Crystal; Space group; System; Theory; Remark; Result; experimental value
EuPO₄ (europium phosphate); P2₁/c, no. 14; -; vdW-DF2; -; formation energy -2.9 eV per atom; formation enthalpy -1870 kJ/mol (powder, 298 K, oxide melt solution calorimetry)
galena (lead sulfide); Fm3̄m, no. 225; -; revPBE; -; lattice parameter a 6.062 Å; a = 5.94 Å (cubic)
rock-salt lithium bromide; -; -; MS2; without LO-TO splitting; ω_max(Γ) 153 1/cm; LiBr (Fm-3m): highest zone-centre phonon 171 cm⁻¹ (film, 295 K, far-infrared transmission minimum)
tetragonal rubidium dihydrogen phosphate; -; -; optB86b-vdW; -; "lattice parameter a 7.550 Å; c 7.241 Å"; a = 7.58, c = 7.28 Å (H2_2 (KH2PO4 type))
Nb2C; Pnma; -; r2SCAN-L; -; atomic volume 14 Å³ per atom; -
Pd₂HfIn; Fm3̄m, no. 225; -; PET-OMat (a learned potential that was trained on PBE), at its own relaxed structure and not DFT's; -; formation energy -0.7 eV per atom; -
LuAu2; I4/mmm; -; rev-vdW-DF2; -; atomic volume 20 Å³ per atom; -
scheelite-type strontium molybdate; -; -; MS2; -; "lattice parameter a 5.407 Å; c 11.982 Å"; a = 5.395, c = 12.026 Å (diffraction)
Cs₂MgSn₃Se₈; P2₁2₁2₁, no. 19; lattice parameters and atomic positions from r2SCAN+rVV10; B3LYP; it relaxed far from the starting structure; calculated smallest direct gap 2.45 eV; band gap 1.92 eV (orthorhombic)
scheelite-type lead tungstate; -; at the r²SCAN equilibrium geometry; G₀W₀@r2SCAN, plus r2SCAN's shift by spin-orbit coupling; -; calculated energy band gap 4.8 eV; band gap 3.9 eV (scheelite)
Mo₂BC (molybdenum borocarbide); Cmcm, no. 63; -; PBE0; -; "shear modulus of a randomly oriented polycrystal 216 GPa; orientation-averaged Young's modulus 540 GPa; Poisson's ratio (polycrystalline average) 0.249; elastic stiffness constant C11 607 GPa; elastic stiffness constant C12 228 GPa; elastic stiffness constant C13 231 GPa"; Young's modulus 460 GPa (orthorhombic)
ZnMn2O4; I41/amd; -; HSE06+D3; -; site-resolved spin magnetic moment of Mn 3.29 μ_B; -
skutterudite cobalt triarsenide; -; -; RPBE; -; lattice parameter a 8.325 Å; a = 8.206 Å (skutterudite, 298 K)
ZrTe₃O₈; Ia3̄, no. 206; -; r2SCAN+rVV10, corrected for spin-orbit coupling; -; calculated energy band gap 4.1 eV; -
anti-ReO3 copper nitride; -; at the r²SCAN equilibrium geometry; an optimally tuned hybrid with spin-orbit coupling; -; calculated energy band gap 0.8 eV; optical gap 1.92 eV (anti-ReO3, UV-vis absorption)
CsCl-type GdRh; -; -; AM05; -; magnetization M 3.5 Bohr magnetons per atom; GdRh (phase not stated): saturation moment per atom 3.3 μB (4.2 K)